{"compound": "Co6SiGe3", "space_group": "Cm", "system": "-3.6% uniaxial strain along [001], other dimensions held", "method": "r2SCAN meta-GGA", "remark": "doubtful", "energy relative to the unstrained cell [meV/atom]": 18.16}
{"compound": "RhInCu2", "space_group": "Pmm2, orthorhombic", "method": "PET-OMAD-S (machine-learned potential)", "shear modulus (Hill average) [GPa]": 51.91, "Young's modulus (Hill average) [GPa]": 138.8, "Poisson's ratio (Hill average)": 0.338, "longitudinal speed of sound in a polycrystal [km/s]": 4.585, "transverse speed of sound in a polycrystal [km/s]": 2.270, "elastic Debye temperature [K]": 313.2}
{"compound": "ZrPt7", "space_group": "Fm-3m, cubic", "system": "-1.5% uniaxial strain along [111]", "method": "GGA-PBEsol", "volume [Å³/atom]": 15}
{"compound": "ScPdGa", "space_group": "P-6m2, hexagonal", "method": "SevenNet-l3i5 (machine-learned potential)", "shear modulus (Hill average) [GPa]": 19.57, "Young's modulus (Hill average) [GPa]": 55.36, "energy relative to the Pnma structure [meV/atom]": 8.51, "Poisson's ratio (Hill average)": 0.415, "longitudinal speed of sound in a polycrystal [km/s]": 4.408, "transverse speed of sound in a polycrystal [km/s]": 1.684}
{"compound": "BaSrLi2S2F2", "space_group": "P4mm, tetragonal", "method": "GGA-PBEsol", "remark": "without LO-TO splitting", "top optical phonon [cm-1]": 451}
{"compound": "SnPb2STe2", "space_group": "Imm2", "method": "HSE06 hybrid DFT", "lattice constant a [Å]": 4.420, "lattice constant b [Å]": 6.307, "lattice constant c [Å]": 13.45, "density [g/cm³]": 7.266, "mean distance to the nearest neighbour [Å]": 3.033}
{"compound": "Y2O3", "space_group": "Pbcn, orthorhombic", "method": "GGA-PBEsol", "energy of formation [eV/atom]": -3.6, "experiment": "Y2O3 (Ia-3): formation enthalpy -1900 kJ/mol (298 K)"}
{"compound": "Li2Lu2Pd2SiGe", "space_group": "R3m, rhombohedral", "method": "PET-OMat-S (machine-learned potential)", "volume [Å³/atom]": 16}
{"compound": "CdZn4SSe4", "space_group": "I-4m2, tetragonal", "method": "GW (G₀W₀@HSE06)", "calculated band gap [eV]": 2.6}
{"compound": "W2Ru3Ni", "space_group": "Cm, monoclinic", "method": "MACE-MPA-0 (machine-learned potential)", "remark": "without LO-TO splitting", "top optical phonon [cm-1]": 169}
{"compound": "C10H8N2O2Te", "space_group": "P-1, triclinic", "method": "HSE06+D3(BJ)", "mean electron mass [m_e]": 4.23}
{"compound": "ordered ZrS0.2Se1.8", "space_group": "P3m1, trigonal", "method": "r2SCAN+D3(BJ)", "hole mass (harmonic mean over directions) [m_e]": 0.358, "shear modulus (Hill average) [GPa]": 24.17, "Young's modulus (Hill average) [GPa]": 58.87, "elastic constant C11 [GPa]": 120.7, "elastic constant C12 [GPa]": 24.69}
{"compound": "BaSr3Hf4O12", "space_group": "Amm2, orthorhombic", "method": "r2SCAN meta-GGA", "mean electron mass [m_e]": 0.59}
{"compound": "ScHSSe", "space_group": "Cmc21", "method": "rev-vdW-DF2", "energy of formation [eV/atom]": -1.2}
{"compound": "RuNi2Pt2Pd", "space_group": "P4/mmm, tetragonal", "system": "+2% biaxial strain in the (001) plane, other dimensions held", "method": "PBEsol+DMFT", "largest lasting moment of a d shell in the paramagnet [μB]": 0.430, "largest instantaneous moment of a d shell [μB]": 1.633, "mass enhancement of the quasiparticles": 1.931}
{"compound": "Ti7Te", "space_group": "Fm-3m, cubic", "method": "r2SCAN meta-GGA", "density of states within about 0.2 eV of the Fermi level [states/eV per atom]": 1.307, "shear modulus (Hill average) [GPa]": 40.34, "Young's modulus (Hill average) [GPa]": 108.6, "elastic constant C11 [GPa]": 132.3, "elastic constant C12 [GPa]": 109.7, "elastic constant C44 [GPa]": 87.45}
{"compound": "Co2P", "space_group": "Fm-3m, cubic", "method": "MS0", "volume [Å³/atom]": 11, "experiment": "Co2P (Pnma): volume 10.92 Å³/atom (diffraction)"}
{"compound": "C14H12F12I2N2", "space_group": "P-1, triclinic", "method": "HSE06+D3(BJ)", "calculated band gap [eV]": 5.3}
{"compound": "CuAl2-type In2Cu", "space_group": "I4/mcm", "method": "AM05", "remark": "doubtful: it includes the strain energy of another functional's geometry", "energy of formation [eV/atom]": 0.0}
{"compound": "Pb3SnS4", "space_group": "C2/c", "system": "-0.5% uniaxial strain along [001]", "method": "GGA-PBEsol", "energy relative to the unstrained cell [meV/atom]": 0.133, "uniaxial stress, positive in tension [GPa]": -0.310}
{"compound": "Ir2Te", "space_group": "P63/mmc", "method": "r2SCAN meta-GGA", "volume [Å³/atom]": 19}
{"compound": "La2Cu2ZnCd", "space_group": "P-3m1", "method": "GGA-PBEsol", "remark": "without LO-TO splitting", "top optical phonon [cm-1]": 171}
{"compound": "1T-HfSe2", "system": "+3% uniaxial strain along [1-100]", "method": "DFT-LDA", "energy relative to the unstrained cell [meV/atom]": 7.731, "uniaxial stress, positive in tension [GPa]": 3.577}
{"compound": "C12H14N4O6Hg", "space_group": "P-1", "system": "on the lattice of C12H14N4O6Zn", "method": "r2SCAN+D3(BJ)", "remark": "doubtful", "hole mass (harmonic mean over directions) [m_e]": 3.623}
{"compound": "Ca2CdO3", "space_group": "Immm", "method": "HSE06 hybrid DFT", "calculated smallest direct gap [eV]": 4.111, "shear modulus (Hill average) [GPa]": 68.78, "Young's modulus (Hill average) [GPa]": 173.9, "Poisson's ratio (Hill average)": 0.264, "longitudinal speed of sound in a polycrystal [km/s]": 6.594, "transverse speed of sound in a polycrystal [km/s]": 3.733}
{"compound": "SrCd2F6", "space_group": "C2/m, monoclinic", "method": "r2SCAN meta-GGA", "energy of formation [eV/atom]": -3.0}
{"compound": "AlAsO4", "space_group": "C2221, orthorhombic", "method": "GGA-PBEsol", "volume [Å³/atom]": 15, "experiment": "AlAsO4 (P3121): volume 13.68 Å³/atom (diffraction)"}
{"compound": "CaLa2Zn6", "space_group": "P6/mmm, hexagonal", "method": "PET-OMat-S (machine-learned potential)", "volume [Å³/atom]": 23}
{"compound": "C10H15N3O8", "space_group": "P1, triclinic", "system": "at 4 GPa", "method": "SevenNet-l3i5+D3(BJ) (machine-learned potential)", "volume [Å³/atom]": 7, "experiment": "C10H15N3O8 (P1) at ambient pressure: volume 8.78 Å³/atom (291 K, diffraction)"}
{"compound": "Cs2SrSnGeSe4", "space_group": "Cm", "method": "ωB97X", "calculated smallest direct gap [eV]": 5.503}
{"compound": "Ti8W", "space_group": "I4/mmm, tetragonal", "method": "GGA-PBEsol", "remark": "without LO-TO splitting", "top optical phonon [cm-1]": 247}
{"compound": "CsCl-type LaSb", "space_group": "Pm-3m", "method": "rev-vdW-DF2", "density of states within about 0.2 eV of the Fermi level [states/eV per atom]": 0.796, "mean Fermi velocity [10⁵ m/s]": 3.484}